compound, space group, case, theory, remark, result, lab value
Pb5CdSe3Te3, "P3m1, trigonal", "neutral V_Te center (site 3 of 3), 36-atom cell", HISS+SOC, -, calculated largest spacing between adjacent energy levels near the Fermi level 0.345 eV; calculated energy gap between occupied and unoccupied states 0.345 eV, -
ordered In0.75Al0.25P0.625As0.375, "P1, triclinic", -, r²SCAN, -, calculated largest spacing between adjacent energy levels near the Fermi level 1.121 eV; calculated energy gap between occupied and unoccupied states 1.121 eV, -
Sr2InSbO6, "C2/m, monoclinic", "neutral V_Sr center, 30-atom cell", DSH, "doubtful: the run may have ended in a false, metastable or unconverged electronic or spin state", calculated largest spacing between adjacent energy levels near the Fermi level 1.687 eV; calculated energy gap between occupied and unoccupied states 0.000 eV; maximum spin magnetic moment on a single atom 0.832 μB, "undoped Sr2InSbO6 (P21/c): band gap = 4.2 eV (powder, diffuse reflectance)"
K2ZnO2, "Ibam, orthorhombic", -, LDA, -, calculated largest spacing between adjacent energy levels near the Fermi level 2.007 eV; calculated energy gap between occupied and unoccupied states 2.007 eV, -
Cd2ZnS2Se, R3, "Te substituting for Se (next to 4 Cd), 1 in 4", HSE06, -, calculated largest spacing between adjacent energy levels near the Fermi level 1.671 eV; calculated energy gap between occupied and unoccupied states 1.671 eV, -
La3YO6, "P-6m2, hexagonal", "neutral V_O center, 30-atom cell", r²SCAN, "doubtful: the moment doesn't fit the electron count, so bands are partly filled on this k-mesh", calculated largest spacing between adjacent energy levels near the Fermi level 1.635 eV; calculated energy gap between occupied and unoccupied states 0.000 eV, -
K5PdO2Br, P4/mmm, "neutral Pd-on-Br antisite, 36-atom cell", PBEsol, -, calculated largest spacing between adjacent energy levels near the Fermi level 0.634 eV; calculated energy gap between occupied and unoccupied states 0.000 eV, -
Ge11Si, "C2, monoclinic", "Sn_Si center, 1 in 4", r²SCAN, -, calculated largest spacing between adjacent energy levels near the Fermi level 0.399 eV; calculated energy gap between occupied and unoccupied states 0.399 eV, -
PbSn2SSe2, "I4/mmm, tetragonal", "neutral V_Se center, 30-atom cell", HSE06, "doubtful: the cells may differ in a second way, such as a distortion that only some of them made, so their differences needn't come from the stated change", calculated largest spacing between adjacent energy levels near the Fermi level 0.316 eV; calculated energy gap between occupied and unoccupied states 0.316 eV, -
Mg4P6N12S, "I-43m, cubic", "Cd_Mg center, 1 in 8", LDA, -, calculated largest spacing between adjacent energy levels near the Fermi level 4.266 eV; calculated energy gap between occupied and unoccupied states 4.266 eV, -
MgO8Cl2, "P21/c, monoclinic", -, TM, -, calculated largest spacing between adjacent energy levels near the Fermi level 5.837 eV; calculated energy gap between occupied and unoccupied states 5.837 eV, -
Cs3Cl2Br, "P-3m1, trigonal", -, HSE06, -, calculated largest spacing between adjacent energy levels near the Fermi level 5.606 eV; calculated energy gap between occupied and unoccupied states 5.606 eV, -
Cd5OS4, "I-4m2, tetragonal", "Te_S center (site 2 of 2), 1 in 12", HSE06, -, calculated largest spacing between adjacent energy levels near the Fermi level 1.519 eV; calculated energy gap between occupied and unoccupied states 1.519 eV, -
C, "Fd-3m, cubic", "Ga_C center, 1 in 54", PBEsol, -, calculated largest spacing between adjacent energy levels near the Fermi level 2.965 eV; calculated energy gap between occupied and unoccupied states 0.000 eV, "undoped C (diamond, Fd-3m): band gap = 5.5 eV (300 K)"
Sr2Zn3O5, "Immm, orthorhombic", "neutral V_Zn center (4-fold site), 50-atom cell", r²SCAN, -, calculated largest spacing between adjacent energy levels near the Fermi level 1.438 eV; calculated energy gap between occupied and unoccupied states 0.000 eV, -
ordered Mg0.5Zn0.5Ga2O4, "C2/m, monoclinic", "Si_Ga center (4-fold site), 1 in 8", BLYP+D3(BJ), -, calculated largest spacing between adjacent energy levels near the Fermi level 1.701 eV; calculated energy gap between occupied and unoccupied states 0.000 eV, "undoped Mg0.5Zn0.5Ga2O4 (alloy, spinel, Fd-3m): optical gap = 4.75 eV (single crystal, 298 K, direct, from α² extrapolation, optical absorption)"
Ga7Te10, "R32, rhombohedral", "neutral V_Te center (site 1 of 5), 34-atom cell", r²SCAN, -, calculated largest spacing between adjacent energy levels near the Fermi level 0.499 eV; calculated energy gap between occupied and unoccupied states 0.499 eV, -
ordered In0.875Ga0.125Se0.625S0.375, "P3m1, trigonal", -, GW (G0W0 from r²SCAN), -, calculated largest spacing between adjacent energy levels near the Fermi level 1.330 eV; calculated energy gap between occupied and unoccupied states 1.330 eV, -
ordered Mg0.125Hg0.25Zn0.625S, "P3m1, trigonal", "neutral V_S center (site 8 of 8), 48-atom cell", HSE06, -, calculated largest spacing between adjacent energy levels near the Fermi level 1.818 eV; calculated energy gap between occupied and unoccupied states 1.818 eV, -
NaBaAgSnS4, "I-4, tetragonal", "neutral V_Ba center, 32-atom cell", AM05, -, calculated largest spacing between adjacent energy levels near the Fermi level 1.397 eV; calculated energy gap between occupied and unoccupied states 0.000 eV, -
hexagonal GeSb4Te7, P-3m1, "Ti substituting for Ge, 1 in 4", PBE0, "doubtful: the moment doesn't fit the electron count, so bands are partly filled on this k-mesh", calculated largest spacing between adjacent energy levels near the Fermi level 0.460 eV; calculated energy gap between occupied and unoccupied states 0.000 eV; M_tot per cell 1.5 μB; maximum spin magnetic moment on a single atom 1.001 μB, "GeSb4Te7 (amorphous): optical gap = 0.5 eV (film, optical transmission)"
ordered BeZn2S0.5Se2.5, "P3m1, trigonal", "neutral Be_Zn center (site 1 of 4), 48-atom cell", RS-DDH, -, calculated largest spacing between adjacent energy levels near the Fermi level 3.095 eV; calculated energy gap between occupied and unoccupied states 3.095 eV, -
H2VSeO5, "P-1, triclinic", "N_O center (next to 1 Se and 2 V), 1 in 20", HSE06+D3(BJ), doubtful, calculated largest spacing between adjacent energy levels near the Fermi level 1.552 eV, -
LaAlWO6, "P312, trigonal", "Ti_La center, 1 in 6", B3LYP, -, calculated largest spacing between adjacent energy levels near the Fermi level 2.863 eV; calculated energy gap between occupied and unoccupied states 1.874 eV; M_tot per cell 1 μB; maximum spin magnetic moment on a single atom 0.612 μB, -